HfZr3Ti2S4Se8 (space group P1) by rVV10 → volume 24.0 Å3/atom
Rb2HOBr (space group P2_1/m), (100) face, 13.1 Å film by DFT (LDA) → E_vac − E_VBM 4.44 eV
Ca2Pt4NiGe3 (space group P-4m2), neutral H interstitial, 30-atom cell by optB88-vdW → DOS within ~0.4 eV of EF 0.578 states/eV per atom
Ca3Ga2Ge4 (space group C2/m) by DFT-PBEsol → B0 54 GPa
PdAuSnSb (space group P3m1), (11-20) surface, 4.2 Å film by DFT-r2SCAN → surface energy γ 0.62 J/m^2
SrNbO3 (space group R-3c), (11-20) face, 5.7 Å film by DFT-HSE06 → work function 2.78 eV
Föppl-structure LiO by r2SCAN+SOC → calculated maximum bandgap in the neighbourhood of the Fermi energy 2.844 eV, calculated HOMO-LUMO energy gap ΔEHL 2.844 eV [observed: optical gap 3.0 eV (powder, 295 K, UV/Vis diffuse reflectance)]
TiCu7Al5 (space group C2), neutral vacant Al site (next to 6 Al, 7 Cu and 1 Ti), 26-atom cell, from the pure elements by DFT-r2SCAN → energy of formation 2.18 eV
VMo4Si3 (space group I4/mcm), (101) surface, 6.4 Å film by SevenNet-l3i5 (machine-learned potential) → surface energy γ 2.25 J/m^2
FrNa2SbS4 (space group I-42m) by r2SCAN+rVV10 → hole effective mass (harmonic mean over directions) 1.386 m₀
Ga5N2PAs2 (space group R3m) by DFT-HSE06 → calculated energy band gap 0.00 eV
Ag2CO3 (space group P21/m), Zr substituting for Ag, 1 in 12 by DFT-PBEsol (remark: doubtful: the cell isn't fully relaxed) → substitutional energy -3.47 eV